formula, symmetry, system, method, remark, highest zone-center phonon frequency [cm-1], experiment
rhombohedral ordered Sn₀.₂₅Si₀.₇₅, No. 160, under uniaxial strain of +1.5% in the [0001] direction, RPBE, without LO-TO splitting, 447, -
HfGeO4, Cmmm, -, LDA, without LO-TO splitting, 821, -
WS₂, -, "atomically thin sheet, strained +2% along both in-plane axes", r2SCAN, without LO-TO splitting, 430, -
hexagonal SiNiGe, No. 194, -, LDA, without LO-TO splitting, 338, -
monoclinic Fe₃NiB₄, No. 6, -, PET-OMat-S (machine-learned potential), without LO-TO splitting, 769, -
orthorhombic ordered Si₀.₅Ge₀.₅, No. 40, under uniaxial strain of -0.8% in the [100] direction, PET-MAD-S 1.6 (machine-learned potential), without LO-TO splitting, 478, "Si0.5Ge0.5 (diamond-type random alloy, Fd-3m): highest zone-centre phonon 490 cm⁻¹ (film, 300 K, Raman scattering)"
rhombohedral ZnTlScO₄, No. 160, -, PBE, without LO-TO splitting, 549, -
altaite (PbTe), -, -, PBE, without LO-TO splitting, 25, "highest zone-centre phonon 25.81 cm⁻¹ (rocksalt, single crystal, 100 K, inelastic neutron scattering)"
hexagonal SnZnSe₂, No. 187, -, rVV10, without LO-TO splitting, 238, -
rhombohedral ScAlAs₂, No. 160, -, PET-OMat-S (machine-learned potential), without LO-TO splitting, 321, -
orthorhombic ordered Na₀.₇₅Li₀.₂₅Ge, No. 62, -, PET-OMat-S+D3(BJ) (machine-learned potential), without LO-TO splitting, 488, -
wurtzite MgTe, No. 186, -, PBE, without LO-TO splitting, 254, -
orthorhombic ordered Sn₀.₅Ge₀.₂₅Si₀.₂₅, No. 25, -, GFN1-xTB (tight binding), without LO-TO splitting, 345, -
Ag5Al3Sb4, Pmm2, -, PET-MAD-S 1.6 (machine-learned potential), without LO-TO splitting, 211, -
monoclinic HfTiCr₂N₄, No. 10, -, SevenNet-l3i5 (machine-learned potential), without LO-TO splitting, 535, -
monoclinic ordered Sn₀.₅Si₀.₅O₂, No. 3, -, rigid-ion Morse (force field), without LO-TO splitting, 1005, -